Computed values

| Crystal | Space group | System | Theory | Remark | Result | observed |
|---|---|---|---|---|---|---|
| indium monotelluride (InTe) | - | two-dimensional (2D) nanosheet | r2SCAN meta-GGA | - | electron affinity 3.8 eV | - |
| willemite-II silicon nitride | I-43d, #220 | +1% uniaxial strain parallel to [001] | SevenNet-0 (machine-learned potential) | - | E_strained − E_unstrained 0.700 meV atom⁻¹; applied uniaxial stress (σ > 0 for tension) 2.315 GPa | - |
| PbHfO3 | Amm2 | - | SevenNet-0 (machine-learned potential) | - | energy relative to the Pm-3m phase -29.63 meV atom⁻¹ | - |
| Sc2Ge2Se2S3 | P3m1 | -0.5% biaxial strain in the (0001) plane | rVV10 | - | atomic volume 22 Å3/atom | - |
| rhombohedral ScBiRu2O6 (scandium bismuth ruthenium oxide) | R3, #146 | - | PBE+U | - | magnetization M 0.2 μB/atom | - |
| monoclinic Ga2AlPAs2 | C2, #5 | - | MACE-MPA-0 (machine-learned potential) | - | lowest optical phonon frequency at Γ (imaginary shown as negative) 82.62 cm-1 | - |
| orthorhombic PtPdSi2 (platinum palladium silicide) | Pmn21, #31 | - | TPSS | doubtful: it includes the strain energy of another functional's geometry | formation energy -0.6 eV per atom | - |
| orthorhombic zirconium germanate (ZrGeO4) | Pmma, #51 | - | GGA-PBEsol | - | mh* (harmonic average over directions) 2.161 m₀ | - |
| BaVO3 | Pm-3m | - | GGA-PBEsol | doubtful | largest on-site spin moment 0.306 μ_B | - |
| LiNbSe3 | R-3c | at 16 GPa | PET-OMAD-S (machine-learned potential) | - | atomic volume 18 Å3/atom | - |
| cubic ordered Mg0.75Zn0.25O | Pm-3m, #221 | - | GGA-PBE | - | static relative permittivity 14 | - |
| trigonal Sn2Ga2Te5 (tin gallium telluride) | P-3m1, #164 | - | rev-vdW-DF2 | - | formation energy -0.2 eV per atom | - |
| cubic Ba2TiSiO6 | Fm-3m, #225 | - | rigid-ion Morse (force field) | - | atomic volume 12 Å3/atom | - |
| Li4Mn3In3O12 | F222 | - | PBE+U | - | magnetization M 0.5 μB/atom | - |
| hexagonal ordered Co2Ge0.5Si0.5 | P-6m2, #187 | - | PW91 | - | formation energy -0.2 eV per atom | - |
| cubic hafnium diselenide (HfSe2) | Pa-3, #205 | - | HSE03 | - | computed Eg^dir 0.617 eV | HfSe2 (1T, P-3m1): smallest direct gap = 2.02 eV (reflectivity) |